DFT results

Calculations on Al2GaNb3N8 [Pm] with DFT-LDA yield an electron effective mass m* of 0.91 m_e.

Calculations on BaSn5 [P6/mmm, hexagonal] with r²SCAN yield a cell length a of 5.396 Å, a c-axis length of 7.230 Å, a density ρ of 6.657 g/cc, a ⟨dNN⟩ of 3.142 Å and a mean interatomic distance between tin and its 4 nearest neighbouring atoms of 3.148 Å. As measured, it has a = 5.37, c = 7.097 Å (hexagonal, single crystal, 300 K, single-crystal X-ray diffraction).

With PBE+D3(BJ), we obtain for α-tin(II) oxide a volume of 17.5 Å³ per atom. Experimentally, it has a volume of 17.48 Å³/atom (diffraction).

Calculations on a bromine atom occupying a selenium lattice site in Cd2SSe [R-3m, rhombohedral] (x_Br = 25%) with optB86b-vdW (remark: doubtful) yield a density of states within about 0.4 eV of the Fermi energy of 0.095 states/eV per atom.

Calculations on BaAl4(100) [I4/mmm, tetragonal] (film 9.0 angstroms in thickness) with WC yield a density of states within about 0.2 eV of the Fermi energy of 0.478 states/eV per atom.

Calculations on scandium orthoaluminate [R3c, rhombohedral] with rigid-ion Morse (force field) yield a K0 of 211 GPa. In the lab, ScAlO3 (orthorhombic perovskite, Pnma) shows a bulk modulus of 218 GPa (298 K).

With PET-MAD-S 1.6 (machine-learned potential), we obtain for wurtzite zinc monoxide(10-10) (film 11.4 angstroms in thickness) a γ_surf of 1.10 J/m2.

Calculations on MgZnS2(11-20) [R3m, rhombohedral] (film 7.8 angstroms in thickness) with GGA-PBEsol yield a γ_surf of 0.54 J/m2.

Calculations on Ta2WN3(10-10) [P-62m, hexagonal] (film 4.5 angstroms in thickness) with GGA-PBEsol yield a density of states within about 0.2 eV of the Fermi energy of 0.650 states/eV per atom.

Calculations on a 2D sheet of alpha-platinic oxide [P63mc, hexagonal] (N = 5 layers) with MACE-MPA-0+D3(BJ) (machine-learned potential) yield an energy of cleavage of 0.78 J/m2.

With PBE0@PBE, we obtain for a neutral oxygen vacancy (next to 2 Ge and 1 Si) in GeSiO4 [P-421m, tetragonal] (calculated in a cell of 24 atoms) a calculated width of the largest electronic gap close to EF of 4.775 eV and a calculated HOMO-LUMO energy gap ΔEHL of 4.775 eV.

With DFT-LDA, we obtain for a sheet of TlI [Cmcm] (1 layer) a calculated E_gap of 2.58 eV. In the lab, bulk TlI (Cmcm) shows a band gap of 2.8 eV.

Calculations on Mg3Zn2HgO6(100) [C2, monoclinic] (film 14.7 angstroms in thickness) with r2SCAN+SOC yield an electron affinity χ of 4.52 eV.

With r²SCAN, we obtain for a neutral lithium vacancy in beta-LiPb (calculated in a cell of 32 atoms) a mean radial shift ⟨Δr⟩ of the defect's first neighbours (negative if inward) of -0.089 Å and a maximum host-atom displacement of 0.089 Å.

Calculations on PdAu [R-3m] (under +0.8% of biaxial strain in the (0001) plane ({111} on the underlying cubic axes)) with GGA-PBEsol yield a density of states within about 0.4 eV of the Fermi energy of 0.666 states/eV per atom.

With HSE06@PBE, we obtain for the (11-20) surface of InGaPAs [R3m] (8.3 Å film) a calculated E_gap of 1.79 eV.

Calculations on a bismuth atom occupying a hafnium lattice site in HfZrTi2O8 [Cmm2, orthorhombic] (substituted fraction x = 1/4) with GGA-PBEsol (remark: doubtful: two programs disagree under PBEsol) yield a ΔE_sub of 8.10 eV.

Calculations on titanium(III) phosphide [P63/mmc, hexagonal] with GGA-PBEsol yield an E_f of -1.29 eV per atom. As measured, it has a formation enthalpy of -282.8 kJ/mol (298 K, relative to red phosphorus).

With GGA-PBEsol, we obtain for FeB-type YNi(010) [Pnma, orthorhombic] (film 4.1 angstroms in thickness) (remark: doubtful) a density of states within about 0.2 eV of the Fermi energy of 0.504 states/eV per atom.

Calculations on Ta5NbN6 [P-62m, hexagonal] with GGA-PBEsol yield a density of states within about 0.4 eV of the Fermi energy of 0.114 states/eV per atom, a shear modulus (VRH average) of 193.7 GPa, a Hill Young's modulus EH of 485.6 GPa, an elastic stiffness c11 of 554.7 GPa, an elastic stiffness c12 of 226.4 GPa and an elastic stiffness c13 of 173.5 GPa.

Calculations on a neutral selenium vacancy (next to 3 Pt) in TiPtSe4 [P-3m1, trigonal] (24-atom cell, chemical potentials of the pure elements) with GGA-PBEsol (remark: doubtful: it includes the strain energy of another functional's geometry) yield a ΔEf of 1.91 eV.

With PBE0@PBE, we obtain for MgZnSe2(11-20) [R3m, rhombohedral] (film 4.1 angstroms in thickness) an electron affinity χ of 2.75 eV.

With GGA-PBEsol, we obtain for AgBiAsI [R3m, rhombohedral] (remark: doubtful: the cells may differ in a second way, such as a distortion that only some of them made, so their differences needn't come from the stated change) a calculated E_gap of 0.00 eV.

Calculations on a silicon atom occupying a boron lattice site in boron nitride [I-4m2, tetragonal] (doped with 25% silicon and biaxially strained by -2% in the (001) plane) with GGA-PBE yield a cell length a of 2.511 Å, a c-axis length of 3.946 Å, a doped-site bond distance d_avg, averaged over the 4 nearest neighbours of 1.709 Å and a ΔV_atom/V_atom of 7.998 %.